First-principles data

At the r2SCAN meta-GGA level, rocksalt NbC (Fm-3m) ((111) biaxial strain, ε = +0.8%) shows a computed E_gap of 0.0 eV. As measured, unstrained NbC (NaCl type, Fm-3m) has a band gap of 0 eV (a metal, no gap).

At the PBE0@PBE level, ordered K0.25Li0.75Br (Pm-3m) shows a computed E_gap of 6.1 eV.

At the GGA-PBEsol level, ordered CuI0.5Br0.5 (P-4m2) shows a computed E_gap of 0.7 eV.

According to HSE06@PBE, SrGaSnH (P3m1) has a computed E_gap of 0.9 eV.

According to HSE06@PBE, antifluorite Li2Se ((001) biaxial strain, ε = +1.5%) has a computed E_gap of 3.7 eV.

According to GGA-PBE, w-BAs has a computed E_gap of 1.1 eV. In the lab, BAs (zincblende, F-43m) shows a band gap of 1.82 eV.

At the rev-vdW-DF2 level, antifluorite Na2O (at p = 7.5 GPa) shows a computed E_gap of 2.5 eV.

According to r²SCAN+rVV10, AlBP2 (R3m) has a computed E_gap of 0.7 eV.

At the GGA-PBEsol level, rutile SnO2 (P42/mnm) (-0.5% biaxial strain in the (001) plane) shows a computed E_gap of 1.0 eV. In the lab, unstrained SnO2 (tetragonal, P42/mnm) shows a band gap of 3.6 eV.

At the HSE06@PBE level, cubic Li3Sb shows a computed E_gap of 1.2 eV. In experiments on it, the band gap is 1.25 eV (β).

At the DFT-LDA level, alpha-NaFeO2-type NaInO2 (lattice fixed to that of CuInO2) shows a computed E_gap of 1.0 eV. In the lab, unstrained NaInO2 (R-3m) shows a band gap of 3.9 eV (powder).

According to r2SCAN meta-GGA, CsO3Br (R3m) has a computed E_gap of 4.5 eV.

According to HSE06@PBE, GaAl2P2N (Cm) has a computed E_gap of 1.2 eV.

At the HSE06 hybrid DFT level, 2H-AlAuO2 shows a computed E_gap of 1.8 eV.

At the HSE06@PBE level, zincite (ZnO) (uniaxial strain ∥ [0001]: -2%) shows a computed E_gap of 2.6 eV. Experimentally, unstrained ZnO (adamantine, P63mc) has a band gap of 3.3 eV (300 K).

At the HSE06@PBE level, rock-salt NaCl (Fm-3m) shows a computed E_gap of 6.5 eV. As measured, it has a band gap of 8.5 eV (NaCl type).

According to GFN1-xTB (tight binding), B2NP (P3m1) (ε_biax = +1.5% in the (0001) plane, all other strains zero) has a computed E_gap of 0.9 eV.

According to HSE06 hybrid DFT, CaCd2P2 (P-3m1) has a computed E_gap of 1.8 eV. Experiment gives it a band gap of 1.58 eV (powder, photoluminescence).

At the HSE06@PBE level, wurtzite BP shows a computed E_gap of 1.7 eV. Measurements on BP (F-43m) find a band gap of 2.0 eV (298 K).

At the GW (G0W0@PBE) level, K2S (Fm-3m) shows a computed E_gap of 4.0 eV.

At the GGA-PBEsol level, Ga2AlNAs2 (I-4m2) ((001) biaxial strain, ε = -1%) shows a computed E_gap of 0.0 eV.

At the r2SCAN meta-GGA level, epsilon-ZrH2 (I4/mmm) (at 5 GPa) shows a computed E_gap of 0.0 eV.

At the GGA-PBE level, D022 TiAl3 (uniaxial strain ∥ [001]: +1.6%) shows a computed E_gap of 0.0 eV. When unstrained TiAl3 (phase not stated) is measured, the band gap is 0 eV (metallic, no gap).

According to B3LYP, SnSi5 (I-4m2) (ε_biax = +3% in the (001) plane, all other strains zero) has a computed E_gap of 1.5 eV.